Au (space group Fm-3m, #225) by PBEsol → elastic constant C44 35.21 GPa, Drude plasma energy (mean over directions) 8.937 eV, resistivity times mean free path, ρλ (mean over directions) 8.351 10⁻¹⁶ Ω m², Poisson's ratio (Hill average) 0.435, longitudinal speed of sound in a polycrystal 3.289 km/s, transverse speed of sound in a polycrystal 1.112 km/s [observed: C44 42 GPa (cubic, single crystal, 296.5 K), plasma energy 9 eV (approximate, Drude plasma energy), Poisson's ratio 0.42 (hard drawn), longitudinal speed of sound 3.24 km/s (polycrystal, 295 K), transverse speed of sound 1200 m/s (293 K, hard drawn)]
Zr2N2S (space group P-3m1), +3% biaxial strain in the (0001) plane by PBEsol on HSE06 bands with spin–orbit coupling → electron mobility at 300 K (mean over directions) 166.6 cm²/(V s), electron mobility at 300 K (in the strained plane, on average) 195.9 cm²/(V s), electron mobility at 300 K (normal to the strained plane) 108.1 cm²/(V s), hole mobility at 300 K (mean over directions) 162.3 cm²/(V s), hole mobility at 300 K (in the strained plane, on average) 149.7 cm²/(V s), hole mobility at 300 K (normal to the strained plane) 187.4 cm²/(V s)
MgCN₂ (space group R-3m, #166), (0001) biaxial strain, ε = +2.4% by HSE06@PBE → calculated band gap 5.25 eV
GaAl₂P₂As (space group P3m1, #156), under biaxial strain of +3% in the (0001) plane, other dimensions fixed by PBEsol+D3(BJ) → hole mass (harmonic mean over directions) 0.255 m_e, energy relative to the unstrained cell 23.14 meV/atom, mean in-plane stress, positive in tension 5.566 GPa
zinc-blende ZnSe (space group F-43m), -2% biaxial strain in the (001) plane by PBEsol on HSE06 bands with spin–orbit coupling → electron mobility at 300 K (mean over directions) 826.7 cm²/(V s), electron mobility at 300 K (in the strained plane, on average) 825.0 cm²/(V s), electron mobility at 300 K (normal to the strained plane) 830.2 cm²/(V s), hole mobility at 300 K (mean over directions) 109.0 cm²/(V s), hole mobility at 300 K (in the strained plane, on average) 121.7 cm²/(V s), hole mobility at 300 K (normal to the strained plane) 83.52 cm²/(V s) [observed: ZnSe (F-43m): hole mobility 28 cm²/(V s) (300 K, undoped); unstrained ZnSe (F-43m): electron mobility 400 cm²/(V s) (295 K, drift mobility, time of flight)]
MgGeN₂ (space group R3m, #160) by PBE (remark: without LO-TO splitting) → highest zone-center phonon frequency 797 cm⁻¹
ordered Al₀.₅Ga₀.₅P (space group R3m, #160) by PET-OMat-S (machine-learned potential) → formation energy -0.52 eV per atom
SrGaGeH (space group P3m1, #156) by PW91 → hole mass (harmonic mean over directions) 0.330 m_e
ordered Mg₀.₅Zn₀.₅Se (space group P3m1, #156) by LDA (remark: without LO-TO splitting) → highest zone-center phonon frequency 300 cm⁻¹
Na (space group P6₃/mmc, #194) by r²SCAN → volume 37.8 Å³ per atom [observed: volume 37.81 Å³/atom (5 K, diffraction)]
ordered Sc₀.₇₅Al₀.₂₅N (space group Pm-3m, #221) by PBEsol → shear modulus (Hill average) 170.0 GPa, Young's modulus (Hill average) 404.9 GPa, highest zone-centre vibration of the computed cell 560.9 cm⁻¹, energy of mixing from ScN and AlN in the Fm-3m structure 120.6 meV/atom, Poisson's ratio (Hill average) 0.191, longitudinal speed of sound in a polycrystal 10.19 km/s
3C-Ag, at a pressure of 9 GPa by PBE → bulk modulus 141 GPa [observed: Ag (Fm-3m) at ambient pressure: bulk modulus 105 GPa (adiabatic)]
TiSiC₂ (space group P-4m2, #115) by PBEsol (remark: without LO-TO splitting) → highest zone-center phonon frequency 760 cm⁻¹
rocksalt TiN, +1.2% uniaxial deformation along [001] by PBEsol → resistivity at 300 K 15.0 μΩ cm [observed: unstrained TiN (Fm-3m): resistivity 25 μΩ cm (bulk)]
AlB₂N₂P (space group I-4m2, #119), -1.2% uniaxial deformation along [100] by PET-MAD-S 1.6 (machine-learned potential) → energy relative to the unstrained cell 1.601 meV/atom, uniaxial stress, positive in tension -4.660 GPa
CuAgAl₂S₄ (space group I-4, #82) by PBEsol → density 3.799 g/cm³, mean distance to the nearest neighbour 2.295 Å, lattice constant a 5.422 Å, lattice constant c 10.52 Å, mean distance from Cu to its 4 nearest neighbours 2.298 Å, mean distance from Ag to its 4 nearest neighbours 2.479 Å